{"formula": "MgAg₂Al", "sg": "Fm3̄m", "xc": "DFT (PBE)", "C44 [GPa]": 55.38, "polycrystalline Poisson's ratio ν (Hill average)": 0.335}
{"formula": "HgMn₅Se₂Te₄", "sg": "P3m1", "xc": "PET-OMat-S (machine-learned potential)", "C44 [GPa]": 9.98, "polycrystalline Poisson's ratio ν (Hill average)": 0.363, "longitudinal acoustic velocity (polycrystalline average) [km/s]": 3.093, "vt (polycrystal) [km/s]": 1.435, "Debye temperature (elastic) [K]": 153.4}
{"formula": "MgCdGaAl₃O₈", "sg": "R3m", "xc": "MACE-MPA-0 (machine-learned potential)", "C44 [GPa]": 59.53}
{"formula": "W₃Mo₄", "sg": "R3m", "xc": "PET-OMAD-S (machine-learned potential)", "C44 [GPa]": 110.8, "polycrystalline Poisson's ratio ν (Hill average)": 0.332, "longitudinal acoustic velocity (polycrystalline average) [km/s]": 5.383, "vt (polycrystal) [km/s]": 2.699, "Debye temperature (elastic) [K]": 361.4}
{"formula": "CdZnNCl", "sg": "P3m1", "xc": "PET-OMat-S+D3(BJ) (machine-learned potential)", "C44 [GPa]": 3.29, "polycrystalline Poisson's ratio ν (Hill average)": 0.421}
{"formula": "Zn₂SnGeO₆", "sg": "R3", "xc": "PET-OMAD-S (machine-learned potential)", "C44 [GPa]": 77.50}
{"formula": "Sc₂InGaS₆", "sg": "R3", "xc": "MACE-MPA-0 (machine-learned potential)", "C44 [GPa]": 25.45}
{"formula": "ZrSn3Te8", "sg": "R-3m", "xc": "PET-OMat-S (machine-learned potential)", "C44 [GPa]": 7.42}
{"formula": "Li₆CuGa", "sg": "P6̄m2", "xc": "PET-OMAD-S (machine-learned potential)", "C44 [GPa]": 9.30, "polycrystalline Poisson's ratio ν (Hill average)": 0.330, "longitudinal acoustic velocity (polycrystalline average) [km/s]": 3.957, "vt (polycrystal) [km/s]": 1.992, "Debye temperature (elastic) [K]": 267.0}
{"formula": "Fe₄CoPd₅", "sg": "P4/mmm", "xc": "PET-OMat-S (machine-learned potential)", "C44 [GPa]": 96.88, "polycrystalline Poisson's ratio ν (Hill average)": 0.274, "longitudinal acoustic velocity (polycrystalline average) [km/s]": 4.942, "vt (polycrystal) [km/s]": 2.756, "Debye temperature (elastic) [K]": 381.9}
{"formula": "GaInSb₂", "sg": "P3m1", "xc": "PET-MAD-S 1.6 (machine-learned potential)", "C44 [GPa]": 20.16}
{"formula": "magnesium silicon nitride", "sg": "R3m", "case": "on the lattice of MgGeN2", "xc": "MACE-MPA-0 (machine-learned potential)", "C44 [GPa]": 52.18, "polycrystalline Poisson's ratio ν (Hill average)": 0.260, "longitudinal acoustic velocity (polycrystalline average) [km/s]": 7.506, "vt (polycrystal) [km/s]": 4.272, "Debye temperature (elastic) [K]": 609.0, "measured": "unstrained MgSiN2 (Pna21): Poisson's ratio 0.246 (powder), longitudinal speed of sound 10.33 km/s (polycrystal), transverse speed of sound 5.99 km/s (polycrystal), Debye temperature 900 K (polycrystal, from elastic constants)"}